Simulation summary

1. orthorhombic BiPO4 [Cmcm], under 2 GPa pressure: PBE0 theoretical band gap 5.94 eV [experimental value: BiPO4 (phase not stated) at ambient pressure: optical gap = 4.2 eV (Tauc-type extrapolation, hydrothermal powder, UV-Vis diffuse reflectance)]
2. orthorhombic ordered Mg0.5Zn0.5O [Pmmn], under 4 GPa pressure: PBEsol theoretical band gap 2.45 eV [experimental value: Mg0.5Zn0.5O (alloy): band gap = 4.5 eV (film, metastable solid solution)]
3. trigonal PdNa2F6 [P-3m1], under 5 GPa pressure: PBEsol theoretical band gap 1.84 eV
4. tetragonal ordered RbNa0.5Li0.5Te [P-4m2], with the lattice vectors of Cs2NaLiTe2: DSH theoretical band gap 3.56 eV
5. tetragonal PbW4La2SiGe2C2 [I4mm]: HSE06 theoretical band gap 0.00 eV
6. body-centered cubic Sr: r2SCAN theoretical band gap 0.00 eV [experimental value: Sr (phase not stated): band gap = 0 eV (metallic, no gap)]
7. hexagonal WSi2 [P6222]: r2SCAN+D3(BJ) (remark: doubtful: the gap is so narrow that the bands may be crossed or inverted) theoretical band gap 0.12 eV [experimental value: WSi2 (hexagonal, P6222): band gap = 0.4 eV (film, from temperature dependence of resistivity, resistivity versus temperature)]
8. cubic In4P3Te [Pm-3m]: HSE06 theoretical band gap 0.00 eV
9. trigonal Cd2MgS3 [P-3m1]: LDA theoretical band gap 0.70 eV
10. trigonal ordered In0.5Ga0.5S0.5Te0.5 [P-3m1], -1% (0001) biaxial strain: HSE06+D3(BJ) theoretical band gap 0.42 eV
11. MnRuZn4 [P4/mmm]: HSEsol (remark: doubtful: it relaxed to a cell whose proportions differ from the given one's by over 8%) theoretical band gap 0.00 eV
12. MgHg2Zn5Se8 [P3m1]: HSE06 theoretical band gap 1.10 eV
13. trigonal Ir2HfSc2 [P-3m1], +0.75% axial strain in the [11-20] direction: vdW-DF3-opt2 theoretical band gap 0.00 eV
14. monoclinic ordered In0.5Ga0.5S0.75Se0.25 [Cm]: HSE12s theoretical band gap 1.89 eV
15. tetragonal Ta2MgO6 [P4_2/mnm], +1.5% (001) biaxial strain: HSE06 theoretical band gap 4.37 eV [experimental value: Ta2MgO6 (P42/mnm): optical gap = 4.28 eV (at an unstated temperature, from the absorption edge in transmission, on a single crystal)]
16. Al2At3 [I41/amd], on the lattice of Tl2At3: r2SCAN theoretical band gap 0.00 eV
17. SnGeSi6 [Pmm2], +1.5% shear strain between [010] and [001]: GLLB-SC theoretical band gap 0.53 eV
18. tetragonal AuTi3 [I4/mmm], with the lattice vectors of Ti3Cu: r2SCAN theoretical band gap 0.00 eV [experimental value: unstrained AuTi3 (A15, Pm-3n): band gap = 0 eV (a metal, no gap)]
19. rhombohedral Pt3RuCa2 [R-3m]: HSE06 theoretical band gap 0.00 eV
20. orthorhombic In3Ni3Rh3ScY2 [Imm2], +0.5% (010) biaxial strain: HSE12s theoretical band gap 0.00 eV
21. monoclinic Ag2CO3 [P2_1/m]: r2SCAN+D4 theoretical band gap 0.84 eV [experimental value: band gap = 2.5 eV (monoclinic)]
22. rhombohedral VTa2HfC3 [R3m]: vdW-DF-cx theoretical band gap 0.00 eV
23. rhombohedral ordered In0.25Ga0.5Al0.25As [R3m], with the lattice vectors of InGa2AlP4: HSE06 theoretical band gap 1.58 eV
24. monoclinic ordered Cs1.5Rb0.5CuP [Pm], -3.6% (100) biaxial strain: LDA theoretical band gap 0.91 eV
25. 3R-MoS2: PBE0 theoretical band gap 2.28 eV
26. rhombohedral ordered Si0.25Ge0.75 [R3m], +3% biaxial (0001) strain at constant perpendicular cell length: r2SCAN50 theoretical band gap 2.50 eV
27. hexagonal LiNaTe [P-62m]: HSE06 theoretical band gap 3.15 eV
28. InGa3AlSb5 [R3m], -2% biaxial strain in the (0001) plane: HSE06 theoretical band gap 0.56 eV
29. orthorhombic NiPdGeSi [Pmn2_1]: HSE03+SOC theoretical band gap 0.00 eV
30. orthorhombic SiHF3 [Cmc2_1]: HSE06+D3 theoretical band gap 10.13 eV
31. tetragonal Cu2Sc2Ba3O5Te2 [I4/mmm]: HISS theoretical band gap 2.63 eV
32. orthorhombic Li5NBr2 [Immm], strained +1.12% in shear between [010] and [100]: HSE06 theoretical band gap 3.36 eV